First-principles data

formula, space group, case, functional, remark, result, expt.
CoGeCrO₄, #62, -, r2SCAN, -, maximum local spin moment 3.630 Bohr magnetons, -
GaGeSbTe₄, #119, -, PBEsol, -, atomic volume 28 Å^3/atom, -
Cu2PbPAs, P4mm, -, PET-OMat-S (machine-learned potential), -, atomic volume 21 Å^3/atom, -
Cd2SSe, P3m1, -, PW91, -, calculated band-gap energy 0.6 eV, -
Al₂LuLaO₆, #155, +3% biaxial strain in the (0001) plane, PBE, -, mh* (harmonic average over directions) 0.913 m0; direction-averaged in-plane stress σip (positive for tension) 12.31 GPa, -
TiSiN₂O, #9, -, LDA, doubtful, me* 3.73 m0, -
wurtzite beryllium telluride, -, -0.75% uniaxial strain along [11-20], PBEsol, without LO-TO splitting, highest optical phonon frequency at Γ 512 1/cm, "BeTe (F-43m): highest zone-centre phonon = 461 cm⁻¹ (film, Raman scattering)"
NbFeNaO₄, #95, -, PBE+U, -, cell length a 6.498 Å; c 8.511 Å, -